With TASK, we obtain for trigonal Ba3O9Rh2Sr in P-3m1, trigonal a computed band gap E_g of 0.00 eV.
Calculations on SrPtPb in P-6m2 with SCAN+rVV10 yield a computed band gap E_g of 0.00 eV.
With DD-r2SCANH, we obtain for RbKC2O2 in Cmcm (+1.5% uniaxial strain along [010]) a computed band gap E_g of 5.14 eV.
Calculations on Ca2ScBiO6 in Fm-3m (on the lattice of Sr2ScBiO6) with HSEsol yield a computed band gap E_g of 4.01 eV.
With HSE06, we obtain for YPb3 in Pm-3m (on the lattice of CaPb3) a computed band gap E_g of 0.00 eV. Measurements on unstrained YPb3 (L1_2, Pm-3m) find a band gap of 0 eV (a metal, no gap).
With DD-r2SCANH, we obtain for IrBiS in P213 (-3.6% uniaxial strain along [001]) a computed band gap E_g of 1.21 eV.
Calculations on cubic AuCo4Ta in F-43m, cubic (AFM, alternating (001) planes) with HSEsol yield a computed band gap E_g of 0.00 eV.
Calculations on hexagonal LaV2 in P6/mmm, hexagonal with HSE06 (remark: not the ground state; doubtful: it relaxed to a cell whose proportions differ from the given one's by over 8%) yield a computed band gap E_g of 0.00 eV.
Calculations on V7Ru in I4/mmm (-4.5% uniaxial strain along [001]) with LDA yield a computed band gap E_g of 0.00 eV.
Calculations on monoclinic CaO3Sb in C2/m, monoclinic (keeping the SrSbO3 lattice) with HSE06 yield a computed band gap E_g of 2.21 eV.
Calculations on rhombohedral I3Si in R-3, rhombohedral with rSCAN yield a computed band gap E_g of 3.35 eV.
With HSE06, we obtain for rhombohedral BaBiO3 in R-3 (-3% uniaxial strain along [0001]) a computed band gap E_g of 1.07 eV.
Calculations on orthorhombic Ge2Lu2Zn in Immm, orthorhombic with HSE06 yield a computed band gap E_g of 0.00 eV.
Calculations on Ag2ZnSnS4 in Ama2 with HSE06 yield a computed band gap E_g of 1.07 eV.
Calculations on stishovite (O2Si) with r2SCAN yield a computed band gap E_g of 6.48 eV. Measurements on O2Si (P42/mnm) find an optical gap of 8.75 eV (single crystal, 290 K, optical absorption threshold).
With HSE06, we obtain for Hg4ZnSeTe4 in I-4m2 a computed band gap E_g of 0.21 eV.
Calculations on monoclinic Li3O4Sb in C2/m, monoclinic with GW (G0W0 from r2SCAN) yield a computed band gap E_g of 5.14 eV.
With PBEsol+DMFT, we obtain for cubic FeMnWZn in F-43m, cubic (keeping the WMnFeAl lattice) a computed band gap E_g of 0.00 eV.
Calculations on triclinic CH7F5N6O2S in P-1, triclinic (at 2 gigapascals) with r2SCAN+D3(BJ) yield a computed band gap E_g of 3.69 eV.
Calculations on monoclinic As2Nb3P2Ta in Cm, monoclinic (+2.25% equibiaxial strain in (001), other strain components zero) with r2SCAN yield a computed band gap E_g of 0.00 eV.
With EV93, we obtain for tetragonal AlMg2NaSe4 in I-42m, tetragonal a computed band gap E_g of 3.30 eV.
With vdW-DF2, we obtain for triclinic Ag2BaSe3SnTe in P1, triclinic (biaxially strained by -1% in the (001) plane) a computed band gap E_g of 0.24 eV.
Calculations on orthorhombic Ag3CuLaSi2 in Amm2, orthorhombic (biaxially strained by -3% in the (001) plane) with PBEsol yield a computed band gap E_g of 0.00 eV.
With HSE06, we obtain for rhombohedral CdSe4Sn3 in R-3m, rhombohedral (R3m chemical order, 25% hetero-pairs) (remark: doubtful: the gap is so narrow that the bands may be crossed or inverted) a computed band gap E_g of 0.14 eV.